Computed values

crystal  space group  system  method  atomic volume [Å3/atom]  measured
delta′-niobium mononitride  -  -  r2SCAN  10.7  volume 10.55 Å³/atom (diffraction)
rock-salt silver(I) bromide  Fm$\bar{3}$m  at 2 GPa  r2SCAN  23.2  AgBr (Fm-3m) at ambient pressure: volume 24.07 Å³/atom (diffraction)